First-principles data

[DFT (r2SCAN)] orthorhombic ordered Ba1.5Ca0.5Ge (space group Ibam): ΔE(VB1–VB2) = 0.05 eV
[r2SCAN+rVV10] BaSrAs2 (space group Cm): elastic constant C46 = -5.3 GPa
[r2SCAN+U] tetragonal BaYNiO4 (space group I4mm): unscreened Drude plasma frequency ħω_p = 1.84 eV, lowest principal unscreened plasma frequency = 0.68 eV, energy of the lowest plasmon mode = 1.66 eV, energy width of the transparent range above the plasmon = 0.00 eV, solar absorptance at zero transmittance = 77 %, daylight transmittance of a 10 nm film = 79 %
[DFT (r2SCAN)] monoclinic ZnGa4Al2 (space group P2_1/m): E_form = 0.12 eV atom⁻¹
[DFT (r2SCAN)] gamma-CuTi-type ZrAg: cell volume per atom = 20.0 A^3/atom; vs observed: volume 19.85 Å³/atom (diffraction)
[r2SCAN+U] Sr4Fe3MoO12 (space group P4/mmm): average volume of strontium atoms by Bader partitioning = 15.7 Å3, average volume of iron atoms by Bader partitioning = 7.1 Å3, average volume of molybdenum atoms by Bader partitioning = 8.0 Å3, average volume of oxygen atoms by Bader partitioning = 12.4 Å3
[DFT (r2SCAN)] tetragonal V4Mn5Al (space group P4/mmm): average volume of vanadium atoms by Bader partitioning = 11.9 Å3, average volume of manganese atoms by Bader partitioning = 15.2 Å3, average volume of aluminum atoms by Bader partitioning = 12.3 Å3
[r2SCAN shifted to the HSE06 gap] trigonal RbLiRuF6 (space group P312): static index of refraction (electronic only) = 1.50, high-frequency dielectric constant = 2.26, refractive index at 589 nm = 1.52, optical anisotropy Δn in the long-wavelength limit = 0.012, birefringence at 589 nm = 0.016, threshold energy for direct absorption of 1 per micrometer = 2.57 eV
[DFT (r2SCAN)] tetragonal LaYIr2P2O2 (space group P4mm): shear modulus of elasticity = 60.0 GPa, E-modulus = 156 GPa, transverse contraction ratio = 0.30, ρ_calc = 8.90 g/cm3, bulk modulus = 120 GPa, universal elastic anisotropy (A_U) = 1.3
[DFT (r2SCAN)] tetragonal Zr4MnIr3 (space group I4/mmm), Mössbauer hyperfine parameters of 193Ir: mean isomer shift δ with respect to metallic iridium = 1.88 mm/s
[r2SCAN shifted to the HSE06 gap] monoclinic ordered Zr0.5Ti0.5IrBi (space group Pm): refractive index along c* at a wavelength of 589 nm = 5.30, index of refraction for a-polarized light (589 nm) = 5.36, n (E ∥ b, λ = 589 nm) = 5.37
[DFT (r2SCAN)] tetragonal Nb3Ru2Au (space group P4/mmm): incompressibility = 216 GPa